First-principles data

trigonal HgZn3S2Se2 (space group P3m1, trigonal)
functional: PBEsol
remark: doubtful
static k value: 12.1

rock-salt LaP (space group Fm-3m)
functional: HSE06
calculated E_gap: 0.00 eV

cubic FeCoMn2 (space group F-43m, cubic)
functional: MEAM (force field)
mean atomic volume: 11.7 Å³/atom

trigonal ordered In0.5Ga0.5P (space group P3m1, trigonal)
functional: PBE
lattice parameter a: 4.041 Å
c-axis lattice parameter: 6.674 Å
calculated density: 4.338 g/cc
average nearest-neighbour interatomic distance: 2.437 Å

cubic MoIrSi (space group F-43m, cubic)
functional: PBE
second-order elastic constant C44: 81.36 GPa
polycrystalline Poisson's ratio ν (Hill average): 0.363
longitudinal wave speed c_L in a polycrystal: 5.422 km/s
transverse elastic wave velocity in the polycrystal: 2.517 km/s
Θ_D (elastic): 330.0 K

monoclinic In2Ga2P3Sb (space group Pm, monoclinic)
functional: SevenNet-0 (machine-learned potential)
softest optical mode frequency at q = 0 (negative if unstable): 41.03 cm^-1

orthorhombic HfZr2NbO8 (space group Pmm2, orthorhombic), (001)-plane biaxial strain: +3.6%
functional: PBE
lattice parameter a: 3.729 Å
b-axis lattice constant: 3.730 Å
c-axis lattice parameter: 10.29 Å
calculated density: 6.749 g/cc
average nearest-neighbour interatomic distance: 2.102 Å
shortest O–X distance (X in the first shell): 2.084 Å

rhombohedral Nd2AlGaO6 (space group R-3, rhombohedral)
functional: HSE06
maximum spin magnetic moment on a single atom: 2.827 μ_B

tetragonal CaPd2P2 (space group I4/mmm, tetragonal)
functional: PBE
calculated density: 6.156 g/cc
average nearest-neighbour interatomic distance: 2.499 Å
lattice parameter a: 4.187 Å
c-axis lattice parameter: 9.690 Å
average P-site bond length (5 nearest neighbors): 2.421 Å
lab value: a = 4.145 Å (ThCr2Si2 type, X-ray powder diffraction)

orthorhombic Ba2SnTiO6 (space group Amm2, orthorhombic), -1.5% uniaxial deformation along [010]
functional: PBEsol
distance from Ba to its farthest first-shell neighbor: 2.983 Å
⟨ε_⊥⟩: 0.298 %

trigonal Hg3V5O14 (space group P31m, trigonal)
functional: r2SCAN
maximum spin magnetic moment on a single atom: 0.400 μ_B

GeSi3 (space group P3m1), +3% biaxial strain in the (0001) plane
functional: r2SCAN
remark: without LO-TO splitting
highest Γ-point phonon frequency: 474 cm^-1
lab value: Si0.75Ge0.25 (diamond-type random alloy, Fd-3m): highest zone-centre phonon 502 cm⁻¹ (film, 300 K, Raman scattering)

tetragonal MoOS (space group P4/nmm, tetragonal)
functional: PBE+D3(BJ)
formation energy from the elements: -0.89 eV atom⁻¹

monoclinic ordered Sc0.6Ga0.4N (space group C2/m, monoclinic), (001)-plane biaxial strain: -0.75%
functional: PBEsol
harmonic mean of the directional hole effective masses: 0.475 m0
strain energy per atom: 1.717 meV atom⁻¹
mean in-plane stress σ_∥ (positive = tensile): -3.322 GPa

Al3As2Sb (space group I-4m2), on the lattice of Ga3As2Sb
functional: PBEsol
second-order elastic constant C33: 98.56 GPa
second-order elastic constant C44: 45.00 GPa
polycrystalline Poisson's ratio ν (Hill average): 0.284
longitudinal wave speed c_L in a polycrystal: 5.403 km/s
transverse elastic wave velocity in the polycrystal: 2.969 km/s
Θ_D (elastic): 338.9 K

hexagonal MoReTe4 (space group P-6m2, hexagonal)
functional: r2SCAN+rVV10
net magnetic moment μ: 0.16 μ_B/atom

Ga4Se3S (space group P-6m2)
functional: PBE+D3(BJ)
formation energy from the elements: -0.59 eV atom⁻¹

orthorhombic NbW2Mo (space group Cmm2, orthorhombic)
functional: PBEsol
distance from W to its farthest first-shell neighbor: 3.217 Å

FeGa2Te4 (space group P-42m)
functional: MACE-MPA-0 (machine-learned potential)
mean atomic volume: 31.2 Å³/atom

hexagonal Nb3AlC2 (space group P6_3/mmc, hexagonal), (0001)-plane biaxial strain: -1%
functional: r2SCAN
mean atomic volume: 13.3 Å³/atom

CoFePt2Ni4 (space group Pmmm), +1.6% biaxial strain in the (001) plane
functional: SCAN
net magnetic moment μ: 1.15 μ_B/atom

monoclinic InGa7Se4S4 (space group Cm, monoclinic), -2% uniaxial deformation along [010]
functional: PBE+D3(BJ)
calculated minimum direct energy gap: 1.231 eV

WSeTe, two-dimensional crystal
functional: PBEsol
CBM depth below vacuum: 3.44 eV

rhombohedral Mg2SnGeO6 (space group R3, rhombohedral), +1% uniaxial deformation along [11-20]
functional: revPBE+D3
remark: doubtful
harmonic mean of the directional hole effective masses: 1.950 m0

trigonal ordered In0.5Ga0.5N (space group P3m1, trigonal), under uniaxial strain of +1.5% in the [1-100] direction, other dimensions fixed
functional: PBEsol
average nearest-neighbour interatomic distance: 2.000 Å
shortest In–X distance (X in the first shell): 2.112 Å
distance from In to its farthest first-shell neighbor: 2.179 Å

cubic lead difluoride (space group Fm-3m, cubic)
functional: PBE
remark: doubtful
harmonic mean of the directional hole effective masses: 5.664 m0

SnGeSi14 (space group P-42m), +1.6% biaxial strain in the (001) plane, other dimensions held
functional: LDA
calculated E_gap: 0.25 eV

monoclinic MnSbPO5 (space group C2/m, monoclinic)
functional: PBE+U
formation energy from the elements: -2.27 eV atom⁻¹

NiAs-type titanium monoantimonide, +3% uniaxial deformation along [0001]
functional: LDA
mean atomic volume: 21.1 Å³/atom
lab value: unstrained TiSb (P63/mmc): volume 22.91 Å³/atom (diffraction)

monoclinic GeSi2O6 (space group C2, monoclinic), -0.8% uniaxial deformation along [001]
functional: PBEsol
calculated minimum direct energy gap: 4.672 eV

NiSi2 (space group Fm-3m)
functional: PBE
bulk modulus B: 144 GPa

trigonal Pb2MgF6 (space group P-3m1, trigonal)
functional: PBE
harmonic mean of the directional hole effective masses: 5.095 m0